Computed values

| Crystal | Symmetry | System | experiment | Theory | Remark | Result |
|---|---|---|---|---|---|---|
| trigonal K2GeF6 | - | ε = +1% along [0001], all other strain components zero | - | MACE-MPA-0+D3(BJ) (machine-learned potential) | - | elastic strain energy 0.218 meV atom⁻¹; tension-positive uniaxial stress 0.465 GPa |
| WPtPd | Imm2 | -3.6% biaxial strain in the (001) plane, other dimensions held | - | r2SCAN meta-GGA | - | density of states within about 0.2 eV of the Fermi energy 0.492 states/eV per atom; average electron speed at the Fermi level 5.667 10⁵ m/s |
| MoCrMg2O8 | Amm2 | -2.25% strain applied along the [100] axis | - | LDA+U | - | computed Eg 2.79 eV |
| SnTiS4 | P-3m1 | ε_biax = +1.6% in the (0001) plane | - | PBE+D3(BJ) | - | softest optical mode frequency at q = 0 (negative if unstable) 32.03 cm^-1 |
| akimotoite (MgSiO3) | R-3 | - | volume = 8.75 Å³/atom (diffraction) | rigid-ion Morse (force field) | - | atomic volume 9.3 Å³/atom |
| TiZrHf2O8 | Amm2 | - | - | DFT (PBE) | doubtful: it includes the strain energy of another functional's geometry | formation enthalpy -3.31 eV per atom |
| NbZrTi2Ge2Si6 | C222 | - | - | PW91 | - | density of states within about 0.4 eV of the Fermi energy 0.295 states/eV per atom |
| La2ScYO6 | P-3m1 | - | - | r2SCAN meta-GGA | doubtful | hole effective mass (harmonic mean over directions) 3.517 m₀ |
| HgZn2STe2 | P3m1 | - | - | Stillinger-Weber (force field) | - | atomic volume 26.8 Å³/atom |
| Ga2AuFe | P4/mmm | - | - | SevenNet-l3i5 (machine-learned potential) | - | formation enthalpy -0.08 eV per atom |
| NiPtCu2 | Cmmm | - | - | DFT (PBE) | doubtful | density of states within about 0.2 eV of the Fermi energy 1.126 states/eV per atom; spin polarization near EF -33.00 % |
| chalcopyrite MgSiN2 | - | - | - | DFT (PBEsol) | - | softest optical mode frequency at q = 0 (negative if unstable) 292.1 cm^-1; mean high-frequency relative permittivity 4.482; static refractive index n(0) averaged over directions 2.117; signed birefringence (nε − nω) 0.077 |
| ZrSnS4 | - | sheet, on the lattice of ZrSnSe4 | - | DFT-LDA | - | computed direct gap Eg,dir 0.625 eV |
| Ir2CoSi6 | P-3m1 | -2% strain applied along the [1-100] axis | - | DFT (PBE) | - | density of states within about 0.2 eV of the Fermi energy 0.330 states/eV per atom; elastic strain energy 2.251 meV atom⁻¹; tension-positive uniaxial stress -2.417 GPa |
| rock-salt InAs | Fm-3m | - | InAs (F-43m): volume = 27.79 Å³/atom (diffraction) | DFT (PBE) | - | atomic volume 24.0 Å³/atom |
| SnSi4Ge5 | I-4m2 | -0.5% strain applied along the [110] axis | - | PET-MAD-S 1.6 (machine-learned potential) | - | elastic strain energy 0.128 meV atom⁻¹; tension-positive uniaxial stress -0.381 GPa |